Computed values

Zn3HfSe2Br6 (space group P21/c) / HSE06 / theoretical band gap 3.2 eV
orthorhombic Pt4Al5Ge (platinum aluminum germanide) (space group Cmmm), in the Ru4Al5Ge lattice / PBEsol / density of states within about 0.2 eV of the Fermi level 0.251 states/eV per atom
rhombohedral SiCl3 (space group R-3) / HSE06+D3 / theoretical smallest direct gap 6.583 eV / median energy of the optical transitions 11.21 eV
monoclinic IrCu3 intermetallic (space group C2/m), +2% equibiaxial strain in (001) / PBEsol / density of states within about 0.2 eV of the Fermi level 0.670 states/eV per atom / mean Fermi velocity 3.769 10⁵ m/s / energy relative to the unstrained cell 5.619 meV/atom / mean in-plane stress, positive in tension 3.382 GPa
tetragonal CeIrAl4Ga2 intermetallic (space group P4/mmm), shear strain of +4.5% between the [110] and [001] directions / r2SCAN / mean distance to the nearest neighbour 2.552 Å / shortest distance from Al to its first shell of neighbours 2.499 Å / longest distance from Al to its first shell of neighbours 3.048 Å
CaCu5-type LaNi5 (space group P6/mmm) / PET-OMat-S (machine-learned potential) / volume 14 Å³ per atom [lab value: volume = 14.42 Å³/atom (diffraction)]
triclinic NaSnBr3 (sodium tin bromide) (space group P1), Cm chemical order, 14% hetero-pairs / PET-MAD-S 1.6 (machine-learned potential) (remark: doubtful: it includes the strain energy of another functional's geometry) / energy relative to the Cmc21 order 3.869 meV/atom
tetragonal U4Ir4TlIn intermetallic (space group P4/m) / r2SCAN (remark: doubtful) / volume 21 Å³ per atom
Si3GeC2 (space group Cmc21), +1% uniaxial strain along [100] / LDA / theoretical smallest direct gap 1.394 eV
rhombohedral In3S4 (indium sulfide) (space group R-3m) / r²SCAN+rVV10 / density 5.043 g/cm³ / mean distance to the nearest neighbour 2.601 Å / lattice constant a 3.845 Å / lattice constant c 36.47 Å / mean distance from the In site to its 6 nearest neighbours 2.706 Å
trigonal CdZn2O3 (cadmium zinc oxide) (space group P3m1), +1.5% equibiaxial strain in (10-10) / PBEsol / volume 13 Å³ per atom
hexagonal EuGaGe (europium gallium germanide) (space group P6_3/mmc) / PBEsol / lattice constant a 4.211 Å / lattice constant c 17.06 Å / density 7.463 g/cm³ / mean distance to the nearest neighbour 2.684 Å [lab value: a = 4.265, c = 18.041 Å (292 K, diffraction)]
trigonal Pt2ZnGe2 (platinum zinc germanide) (space group P-3m1), external pressure of 8 GPa / vdW-DF3-opt2 / density of states within about 0.2 eV of the Fermi level 0.437 states/eV per atom
GdPd2Ga3 (space group P6/mmm) / r2SCAN / density of states within about 0.2 eV of the Fermi level 0.358 states/eV per atom / spin polarisation near the Fermi level -7.44 % / largest spin moment on one atom 6.833 μB
orthorhombic Al2ZrO5 (aluminum zirconium oxide) (space group Cmcm) / HSE06 / lowest optical phonon at the zone centre (negative if imaginary) -65.04 cm⁻¹
monoclinic SnF4 (tin fluoride) (space group C2/c) / r²SCAN+rVV10 / theoretical smallest direct gap 3.538 eV
L12 USn3 / PBEsol (remark: not the ground state) / volume 23 Å³ per atom [lab value: volume = 24.75 Å³/atom (diffraction)]
Ti2N2S (space group P-3m1) / MACE-MPA-0 (machine-learned potential) / elastic constant C44 67.37 GPa / Poisson's ratio (Hill average) 0.332 / longitudinal speed of sound in a polycrystal 7.061 km/s / transverse speed of sound in a polycrystal 3.540 km/s / elastic Debye temperature 512.9 K
tetragonal Zr5Te4 (zirconium telluride) (space group I4/m), -1.6% equibiaxial strain in (001) / PBEsol / density of states within about 0.2 eV of the Fermi level 0.572 states/eV per atom / energy relative to the unstrained cell 5.373 meV/atom / mean in-plane stress, positive in tension -2.244 GPa
FeNiTe (space group P-3m1) / HSE06+D3(BJ) / net moment 1.2 μB per atom
tetragonal La2Ni2In intermetallic (space group P4/mbm), +1.2% equibiaxial strain in (100) / LDA / density of states within about 0.2 eV of the Fermi level 0.668 states/eV per atom / energy relative to the unstrained cell 1.754 meV/atom / mean in-plane stress, positive in tension 1.041 GPa
tetragonal La3Au2 intermetallic (space group I4/mmm) / SevenNet-l3i5 (machine-learned potential) (remark: doubtful: it relaxed to a cell whose proportions differ from the given one's by over 8%) / energy of formation -0.7 eV per atom
tetragonal AgIn2PSe2 (space group I-4m2) / HSE06 / theoretical band gap 0.9 eV
tetragonal TiRuCu intermetallic (space group I4mm) / r2SCAN / elastic constant C13 147.2 GPa / elastic constant C33 241.3 GPa / elastic constant C44 66.74 GPa / Poisson's ratio (Hill average) 0.338 / longitudinal speed of sound in a polycrystal 5.742 km/s / transverse speed of sound in a polycrystal 2.839 km/s
monoclinic MgCd2SSe2 (space group Cm) / HSE06 / volume 27 Å³ per atom
monoclinic C2H8MgN2O4Se2 (space group P2_1/c), external pressure of 8 GPa / rVV10 / theoretical band gap 3.1 eV
L12 ErPt3 / PET-OMat-S (machine-learned potential) / volume 17 Å³ per atom [lab value: volume = 16.63 Å³/atom (diffraction)]
orthorhombic Cr5Fe3 intermetallic (space group Cmmm) / PBEsol / bulk modulus 254 GPa
hexagonal CaLaGdCu6 intermetallic (space group P6_3/mmc) / PBEsol / energy of formation -0.1 eV per atom
hexagonal Pd6HfGe4 (palladium hafnium germanide) (space group P-6m2), in the Ni6HfGe4 lattice / r2SCAN / bulk modulus 414 GPa
monoclinic MnAu8Cu2 intermetallic (space group C2/m), +1.5% equibiaxial strain in (100) / PBEsol+DMFT / largest lasting moment of a d shell in the paramagnet 3.860 μB / largest instantaneous moment of a d shell 3.945 μB
monoclinic Hf2Te (hafnium telluride) (space group C2/m), +1% equibiaxial strain in (001) / PBEsol / volume 23 Å³ per atom